Simulation summary

YRh2B2C (space group I4/mmm) (at 10 GPa) was studied in PET-OMat-S (machine-learned potential), where its volume equals 12 Å3/atom.
Within GGA-PBEsol, Mg6Te5Se (space group C2/m) is found to have a volume of 25 Å3/atom.
HfZrLiCuSn4 (space group Pmm2) was studied in GGA-PBEsol, where its volume equals 20 Å3/atom.
TaSn2PtS8 (space group P2/m) was studied in r2SCAN+rVV10, where its volume equals 21 Å3/atom.
Ca3In2As4 (space group C2/m) was studied in DFT-LDA, where its volume equals 24 Å3/atom.
Within r²SCAN, Sr4Hf3O10 (space group I4/mmm) (under 15 GPa pressure) is found to have a volume of 13 Å3/atom.
Within r2SCAN+SOC, Y3RuGa3Ge2 (space group P-62m) is found to have a volume of 20 Å3/atom.
In the lab, Ti2Pd3 (Cmcm) shows a volume of 15.33 Å³/atom (diffraction). Ti2Pd3 (space group Cmcm) was studied in PET-OMat-S (machine-learned potential), where its volume equals 16 Å3/atom.
Within DFT-LDA, LaN2 (space group Fm-3m) is found to have a volume of 15 Å3/atom.
Sc2Al3SiGe (space group P-1) (under biaxial strain of +1.5% in the (001) plane) was studied in GGA-PBEsol, where its volume equals 17 Å3/atom.
MnCo4Al2Cd (space group Pmmm) was studied in PET-OMat-S (machine-learned potential), where its volume equals 12 Å3/atom.
AuPbBi (space group P3m1) (under biaxial strain of -1% in the (0001) plane) was studied in r²SCAN, where its volume equals 29 Å3/atom.
CdHg5 (space group P-62m) was studied in BEEF-vdW, where its volume equals 35 Å3/atom.
TaCoIr (space group Pmma) was studied in GGA-PBEsol, where its volume equals 14 Å3/atom.
Within HSE, CaRuC (space group P4/nmm) (under 4.5 GPa pressure) is found to have a volume of 18 Å3/atom.
Within rev-vdW-DF2, VW2Si6 (space group Immm) is found to have a volume of 13 Å3/atom.